DFT results

| crystal | system | theory | remark | result | experiment |
|---|---|---|---|---|---|
| orthorhombic zinc monoantimonide | - | HSE06@PBE | doubtful: the step to a band edge, which was taken from another method's bands, may not hold here | calculated E$_g$ 0.5 eV | band gap 0.5 eV |
| chalcopyrite silver aluminum telluride | Ge atom occupying an Al lattice site, 1 in 10 | r2SCAN meta-GGA | - | ΔE$_{sub}$ 2.0 eV | - |